First-principles data

crystal, space group, system, method, remark, result, experiment
CuInTe2, R3m, -1.6% biaxial strain in the (0001) plane, GGA-PBEsol, -, cell parameter a 4.277 Å; cell length c 21.74 Å; calculated density 6.271 g/cm³; mean nearest-neighbour (NN) spacing 2.597 Å; minimum distance from Te to its nearest neighbors 2.520 Å; largest Te–ligand distance in the first coordination shell 2.836 Å, "unstrained CuInTe2 (chalcopyrite, I-42d): density 6.1 g/cm³"
cadmium zinc oxide Cd3Zn2O5, I4/mmm, constrained to the Mg3Zn2O5 lattice, GGA-PBEsol, -, mean nearest-neighbour (NN) spacing 2.018 Å; average distance from the Cd site to its 6 nearest neighbors 2.153 Å, -
GaAl2N3, Immm, +0.8% uniaxial strain along [100], GGA-PBEsol, -, largest N–ligand distance in the first coordination shell 2.099 Å; mean lateral strain ε_lat -0.139 %, -
MnFeCo2 intermetallic, Cmm2, -, revPBE, -, net magnetic moment μ 1.93 μB per atom, -
NiAs-type PtSn, P63/mmc, under uniaxial strain of +2% in the [11-20] direction, WC, doubtful: it includes the strain energy of another functional's geometry, elastic strain energy 3.829 meV/atom, -
LaSbAl2O6, R32, -, SevenNet-0+D3(BJ) (machine-learned potential), without LO-TO splitting, highest Γ-point phonon frequency 743 cm-1, -
CdIn2Te4, I-4, on the lattice of CdGa2Te4, DFT-LDA, -, lowest optical phonon frequency at Γ (imaginary shown as negative) 42.13 cm-1, -
GeTi2O6, C222, -, r2SCAN meta-GGA, -, mh* (harmonic average over directions) 2.333 mₑ, -
CaCdGeSe3, P-6, -, GGA-PBE, -, "elastic modulus C33 86.42 GPa; elastic modulus C44 4.51 GPa; Hill-averaged Poisson ratio 0.393; speed of sound (longitudinal, polycrystalline) 3.430 km/s; polycrystalline transverse sound velocity 1.440 km/s; Debye temperature (elastic) 160.1 K", -
Al4P2AsSb, Cm, -, GGA-PBE, -, calculated bandgap energy 0.89 eV, -
ZrSi (zirconium monosilicide), P63/mmc, +1.6% (0001) biaxial strain, DFT-LDA, -, average volume per atom 20.0 Å³/atom, unstrained ZrSi (Cmcm): volume 17.49 Å³/atom (diffraction)
Cd3SiO5, P4/nmm, -, MACE-MPA-0 (machine-learned potential), -, average volume per atom 13.5 Å³/atom, -